Computed values

Formula	Symmetry	System	Functional	Remark	Result	measured
tetragonal Cu2ThGe2 (101)	#139	-	RPBE	-	adsorption energy of CH3 calculated with the RPBE functional 0.88 eV	-
rhombohedral Al2LuLaO6	#146	-	r²SCAN	without LO-TO splitting	highest Γ-point phonon frequency 758 cm⁻¹	-
orthorhombic PtRhGe (001)	#62	-	r²SCAN	-	specific surface energy 1.78 J/m²	-
tetragonal GaLiO2	#141	-	r²SCAN	-	calculated min. direct gap 4.50 eV	GaLiO2 (Pna21): band gap = 5.6 eV (powder, optical band gap)
trigonal SnNa2F6	#162	-	r²SCAN	-	mass density 3.82 g cm⁻³; E_hull (compound itself excluded from the hull) 6 meV/atom; cohesive energy 4.12 eV/atom	SnNa2F6 (tetragonal): density = 3.64 g/cm³
tetragonal CoLaSi	#129	-	PBEsol	-	average volume per atom 19.1 Å³ per atom	-
Pt2BiSb	P-6m2	-	r2SCAN+rVV10	-	magnetization M 0.00 μB per atom	-
monoclinic Ag7CuPd2	#6	-	r²SCAN	-	rigidity modulus 34 GPa; Young's modulus (Y) 92 GPa	-
ReCoP	Pnma	-	r²SCAN	-	magnetization M 0.32 μB per atom	-
hexagonal TaInN2	#187	-	r²SCAN	-	average volume per atom 13.9 Å³ per atom	-
Cs2HgF4	I4/mmm	-	r²SCAN	-	mass density 5.73 g cm⁻³; E_hull (compound itself excluded from the hull) -10 meV/atom	-
Ca2HfZrSb2	P-4m2	-	r²SCAN	-	average volume per atom 26.5 Å³ per atom	-
rhombohedral SnZn2PbO6 (0001)	#148	-	r2SCAN+rVV10	-	specific surface energy 0.70 J/m²	-
hexagonal CsAs4O6I	#191	-	r2SCAN with spin-orbit coupling	-	VB-edge spin splitting Δv from r2SCAN 0.000 meV; valence-band-edge Rashba constant calculated with r²SCAN 0.00 eV Å; r²SCAN spin-splitting energy ΔE at the CBM 0.000 meV; r2SCAN Rashba coefficient αR at the CBM 0.00 eV Å; r2SCAN VBM valley splitting 0.000 meV	-
Th(NH2)N	P21/c	-	r2SCAN+rVV10	-	mass density 7.86 g cm⁻³; cohesive energy 5.25 eV/atom	Th(NH2)N (R-3m): density = 6.97 g/cm³ (powder, directly measured, not X-ray)
Rh2BeGe	Fm-3m	-	r²SCAN	-	average volume per atom 12.2 Å³ per atom	-
tetragonal VNaN2	#129	-	r²SCAN	-	average volume per atom 12.6 Å³ per atom	-
hexagonal Sn3Ti2Hf3 (0001)	#193	-	RPBE	-	E_ads(Cl) from RPBE -2.23 eV; adsorption energy of OH calculated with the RPBE functional -2.01 eV; energy of adsorption of Cl minus that of OH using the Hammer–Hansen–Nørskov revised PBE (RPBE) functional -0.22 eV	-
orthorhombic ThAl2CaO6	#31	-	r²SCAN	-	optical dielectric constant calculated with r2SCAN 4.05	-
orthorhombic Ga5CoTi	#65	-	r²SCAN	-	heat of formation -0.20 eV/atom	-
tetragonal CuNi5Mg2B (001)	#107	spin polarisation off	r²SCAN	-	specific surface energy 2.05 J/m²	-
Ge impurity in Cu at 465 °C and +1.5 GPa	-	-	PBEsol	positive pressure is hydrostatic tension	solute–vacancy binding energy 0.227 eV; energy barrier for exchange 0.524 eV	-
SrB4O7	Pmn21	-	HSE06	-	calculated min. direct gap 9.59 eV	-
tetragonal TiLaNaO4	#129	-	r2SCAN+rVV10	-	magnetization M 0.00 μB per atom	-